First-principles data

## cristobalite-type germania (space group P4₁2₁2, no. 92), (0 0 1) surface, 7.2 Å film
GGA-PBEsol results
surface energy: 1.5 J m⁻²

## PbSi3C4 (space group P3m1)
PBE0 results
computed largest energy gap near the Fermi level: 2.006 eV
computed highest occupied to lowest unoccupied eigenvalue gap: 2.006 eV

## Si2CO6 (space group C2), neutral H interstitial, 36-atom cell
HSE06@PBE results
remark: doubtful
computed largest energy gap near the Fermi level: 3.606 eV

## MoSSe (space group P-6m2), under +0.8% of biaxial strain in the (0001) plane
GFN1-xTB (tight binding) results
computed largest energy gap near the Fermi level: 0.914 eV
computed highest occupied to lowest unoccupied eigenvalue gap: 0.914 eV
expt.: MoSSe (P3m1): band gap 1.96 eV (film, 1 layer, 13 K, scanning tunnelling spectroscopy)

## NiAs-type chromium antimonide, (101̄0) surface, 13.9 Å film
PET-OMat-S (machine-learned potential) results
surface energy: 0.9 J m⁻²

## rutile vanadium dioxide (space group P4₂/mnm, no. 136)
GGA-PBEsol results
average DOS within approximately ±0.2 eV of the Fermi level: 0.503 states/eV per atom
degree of spin polarisation around EF: 83.03 %
maximum local spin moment: 1.015 Bohr magnetons

## YGaAlN3 (space group Cc)
GGA-PBEsol results
static dielectric constant: 13

## SnSSe (space group C2/m), sheet, 1 layer
PBE+D3(BJ) results
cleavage energy Ecl: 0.3 J m⁻²

## Mn₃VFe₄Co₄Si₄ (space group P4̄3m, no. 215)
PET-OMat-S (machine-learned potential) results
atomic volume: 11 Å³ per atom

## magnesium oxide, (1 1 0) surface, 18.0 Å film
rigid-ion Morse (force field) results
surface energy: 2.0 J m⁻²
expt.: MgO (Fm-3m): surface energy 1.2 J/m² (experimental)

## GeSi₂O₆ (space group C2, no. 5), neutral point defect v_{Ge}, 36-atom cell
DFT-LDA results
total magnetization of the cell: 4 Bohr magnetons
maximum local spin moment: 0.897 Bohr magnetons

## TiVC₂ (space group R3̄m, no. 166), (112̄0) surface, 4.5 Å film
GGA-PBE results
electron work function: 4.2 eV